Calculated properties

## erbium copper oxide (Er2CuO4) [I4/mmm, No. 139]
SevenNet-l3i5 (machine-learned potential) results
volume: 12.3 Å³/atom

## sodium chromium disulfide [P-3m1, No. 164], keeping the NaRhS2 lattice
revTPSS results
net moment: 0.75 μB/atom

## Ru-Ni compound RuNi5 [Amm2, No. 38], under biaxial strain of +3.6% in the (010) plane, other dimensions fixed
MACE-MPA-0 (machine-learned potential) results
energy relative to the unstrained cell: 40.85 meV/atom
mean in-plane stress, positive in tension: 14.34 GPa

## MnC2N2S2 [C2/m], spins parallel
r2SCAN+D3(BJ) results
volume: 17.4 Å³/atom
experiment: MnC2N2S2 (C2/m): volume = 18.02 Å³/atom (2 K, diffraction)

## Ag3PS4 [P-43m]
SCAN results
computed smallest direct gap: 1.127 eV
experiment: Ag3PS4 (Pmn21): band gap = 2.43 eV (powder, diffuse reflectance)

## Al4InGaP4As2 [Cm], +3% uniaxial strain along [001]
r²SCAN results
volume: 22.4 Å³/atom

## cesium lithium mercury fluoride (CsLiHgF6) [P312, No. 149]
r²SCAN results
density of states within about 0.4 eV of the Fermi level: 0.602 states/eV per atom

## CuGaOSe [P3m1], at 7.5 GPa
HSE03 results
computed band gap: 0.70 eV

## SnGe7Se4Te4 [Pm]
r2SCAN+rVV10 results
energy of formation: -0.12 eV/atom

## Ge1 In4 S1 Te6 [P-3m1, No. 164]
vdW-DF3-opt1 results
energy of formation: -0.24 eV/atom

## Ba-Sr-Sc compound BaSr4Sc [Amm2, No. 38]
PET-OMat-S (machine-learned potential) results
volume: 49.0 Å³/atom

## rhodium cobalt silicide (Rh4CoSi2) [R-3m, No. 166], all spins aligned parallel
optB86b-vdW results
net moment: 0.31 μB/atom